Computed values

Calculations on CsPbBr₃ [P4/mbm, #127] (uniaxial strain ε = -2% along [001]) with DFT (PBEsol) yield a conduction-band effective mass of 0.20 m₀.

With TM, we obtain for Mg3Ga3Si2SbO14 [P321] a theoretical E_g^dir of 3.371 eV.

With r2SCAN meta-GGA, we obtain for Nb₅Ag₃ [C2/m, #12] (remark: doubtful: the result may have an error that comes from the set-up or the analysis) a mean first-shell distance ⟨R⟩ for the Nb site of 3.010 angstrom.

With MACE-MPA-0 (machine-learned potential), we obtain for HfTaAl [P6₃/mmc, #194] a formation energy of -0.18 eV/atom.

Calculations on ordered W₀.₇₅Mo₀.₂₅O₃ [I4mm, #107] (uniaxial strain ε = -2.4% along [100]) with HSE06 hybrid DFT yield an average volume per atom of 13.8 Å³ per atom.

With TASK, we obtain for Pb₂HfTiO₆ [P4/mmm, #123] (remark: doubtful) a hole effective mass (harmonic mean over directions) of 0.523 m₀.

With PBEsol+DMFT, we obtain for MoN [F4̄3m, #216] a theoretical bandgap of 0.00 eV. In the lab, MoN (P63mc) shows a band gap of 0 eV (a metal, no gap).

With DFT (PBEsol), we obtain for RbKZnTe [F4̄3m, #216] a bulk elastic modulus of 16 GPa.

Calculations on CaBNO₅ [P3₁21, #152] with LAK yield a hole effective mass (harmonic mean over directions) of 1.470 m₀.

With CHGNet 0.3.0 (machine-learned potential), we obtain for cubic UNi₂Sn an average volume per atom of 16.9 Å³ per atom. In the lab, it shows a volume of 17.05 Å³/atom (diffraction).

Calculations on In6PAs2Sb3 [Cm] with DFT (PBEsol) yield an average volume per atom of 30.8 Å³ per atom.

Calculations on BaPdO3 [P63mc] with r2SCAN meta-GGA yield a formation energy of -1.65 eV/atom.

Calculations on RbTlSc₂S₄ [P6̄m2, #187] with PET-MAD-S 1.6+D3(BJ) (machine-learned potential) yield a formation energy of -1.91 eV/atom.

With HSE06+D3, we obtain for C₅H₅FBrN [P2₁/m, #11] (P = 6 GPa) an a of 6.229 angstrom, a lattice constant b of 5.406 angstrom, a c lattice constant of 7.429 angstrom, a crystal density of 2.413 g/cm^3, a mean nearest-neighbor separation of 1.185 angstrom and a minimum distance from N to its nearest neighbors of 1.056 angstrom.

Calculations on PdAuCu₂In₈ [I4/mmm, #139] with MS-PBEl yield an average volume per atom of 21.7 Å³ per atom.

Calculations on BaCu₂Bi₄ [Cmmm, #65] with optB88-vdW (remark: doubtful) yield a N(E) within ~0.2 eV of E_F of 0.450 states/eV per atom.

Calculations on CaUSi4 [Pmma] with r2SCAN meta-GGA (remark: not the ground state) yield a magnetic moment per atom of 0.37 μ_B/atom.

Calculations on FeMn₃Ni₃ [R3m, #160] (uniaxial strain ε = -1.6% along [0001]) with DFT-LDA yield a N(E) within ~0.2 eV of E_F of 1.482 states/eV per atom.

Calculations on Se7O6F30 [R-3] with r2SCAN meta-GGA (remark: doubtful: it includes the strain energy of another functional's geometry) yield a formation energy of -1.46 eV/atom.

With DFT (PBEsol), we obtain for BaRu₂Ge₂ [Fddd, #70] (P = 3 GPa) an average volume per atom of 20.4 Å³ per atom.

With PET-OMat-S (machine-learned potential), we obtain for YNi₂Cd [P6₃/mmc, #194] an average volume per atom of 17.6 Å³ per atom.

With EAM (force field), we obtain for CoNi₅Cu₄ [P4/mmm, #123] an average volume per atom of 11.3 Å³ per atom.

With BEEF-vdW, we obtain for NiAs-type BaO [P6₃/mmc, #194] a bulk elastic modulus of 65 GPa. Experimentally, BaO (halite, Fm-3m) has a bulk modulus of 66.2 GPa (isothermal).

Calculations on Pb₂FeTaO₆ [P4/mmm, #123] ((110) plane strained biaxially by -2.4%) with OFR2 (remark: not the ground state) yield a R at 589 nm of 23.07 %, a n(589 nm) of 2.829, an optical constant k at λ = 589 nm of 0.221, a n(193 nm) of 1.998 and an optical constant k at λ = 193 nm of 1.883.

Calculations on C₈H₁₂O₄ [P1̄, #2] with DFT-LDA (remark: doubtful) yield a hole effective mass (harmonic mean over directions) of 2.449 m₀.

Calculations on Mg2CdAs2O8 [P-1] with PET-OMat-S (machine-learned potential) yield a modulus of rigidity (Hill average) of 32.25 GPa, an aggregate Young's modulus Y (VRH) of 83.56 GPa, a ν_H of 0.295, a longitudinal wave velocity of the polycrystalline aggregate of 5.173 km/s, a polycrystalline transverse sound velocity of 2.787 km/s and an elastic Debye temperature θ_D of 389.0 K.

With r2SCAN meta-GGA, we obtain for Co₂Pt₃Ni₃ [Cm, #8] a N(E) within ~0.2 eV of E_F of 0.887 states/eV per atom, a spin polarization P close to the Fermi level of -66.16 % and a maximum spin magnetic moment on a single atom of 2.080 μ_B.

With HSE06 hybrid DFT, we obtain for orthorhombic GeSe (uniaxial strain ε = +0.75% along [010]) a theoretical E_g^dir of 1.452 eV. In the lab, unstrained GeSe (orthorhombic layered, Pnma) shows a smallest direct gap of 1.21 eV (300 K, photoreflectance).

Calculations on Cs2TlAlCl6 [Fm-3m] (-1.5% biaxial strain in the (111) plane) with TASK (remark: doubtful) yield a conduction-band effective mass of 0.46 m₀.

With PBE0, we obtain for BaSrH₂Br₄ [P1, #1] (P1-type order, 50% pairs of dissimilar atoms) (remark: doubtful: it includes the strain energy of another functional's geometry) a configurational energy (Pm ordering taken as zero) of 4.633 meV/atom.

Calculations on BaScIrO6 [P312] with r2SCAN meta-GGA yield a magnetic moment per atom of 0.22 μ_B/atom.

Calculations on Zr₄C₂SO [R3̄m, #166] with DFT-LDA (remark: doubtful: it includes the strain energy of another functional's geometry) yield a formation energy of -1.74 eV/atom.